DFT results

| Formula | Space group | expt. | Theory | Finite-temperature volume V at 300 K (MLIP, vibrations included) [Å3/atom] |
|---|---|---|---|---|
| ScZrRu2 | Fm-3m | - | a learned potential, at 300 K with vibrations, on a structure that the potential relaxed and DFT didn't | 16.67 |
| Sc3SbSe2 | C2/c | - | a learned potential, at 300 K with vibrations, on a structure that the potential relaxed and DFT didn't | 21.80 |
| Al2O5Si | Pnnm, #58 | volume = 10.70 Å³/atom (298 K, diffraction) | a learned potential, at 300 K with vibrations, on a structure that the potential relaxed and DFT didn't | 10.67 |
| Au7Pt | Fm-3m, #225 | - | a learned potential, at 300 K with vibrations, on a structure that the potential relaxed and DFT didn't | 16.68 |